Computed values

r2SCAN gives BaBe2N2 (I4/mcm) a formation energy of -1.15 eV/atom.

HSE06 predicts that CuMgInTe3 (C222_1) has a formation energy of -0.62 eV/atom.

rev-vdW-DF2 gives BiAsTeSe2 (R3m) a formation energy of -0.22 eV/atom.

r2SCAN gives Hf4NbN5 (R-3m) a formation energy of -1.63 eV/atom.

r2SCAN+rVV10 gives Sr2F5 (Ibam) a formation energy of -3.67 eV/atom.

r2SCAN gives ScHf15N8 (Imm2) a formation energy of -1.35 eV/atom.

r2SCAN+rVV10 predicts that Zr3Te (I-4) has a formation energy of -0.60 eV/atom.

r2SCAN+rVV10 gives Cu3VS4 (I-42m) a formation energy of -0.62 eV/atom.

HSEsol gives In15MoTe8S16 (Cm) a formation energy of -0.52 eV/atom.

r2SCAN predicts that SmInS3 (Pmc2_1) has a formation energy of -1.58 eV/atom.

r2SCAN+rVV10 predicts that bismuth oxyselenide (I4/mmm) has a formation energy of -1.11 eV/atom. Experimentally, it has a formation enthalpy of -437.7 kJ/mol (298 K, temperature dependence of measured decomposition pressure).

r2SCAN gives Lu2CoGa3 (P-3m1) a formation energy of -0.58 eV/atom.

r2SCAN+rVV10 gives Rb2AuSb (Cmcm) a formation energy of -0.58 eV/atom.

r2SCAN+rVV10 gives La2(CN2)3 (C2/m) (no spin) a formation energy of -0.95 eV/atom. In experiments on La2(CN2)3 (phase not stated), the formation enthalpy is -229 kcal/mol (298 K).

r2SCAN predicts that Gd16Bi15GaO48 (R3) has a formation energy of -2.46 eV/atom.

r2SCAN predicts that Ti4V3Mn5 (Amm2) has a formation energy of -0.14 eV/atom.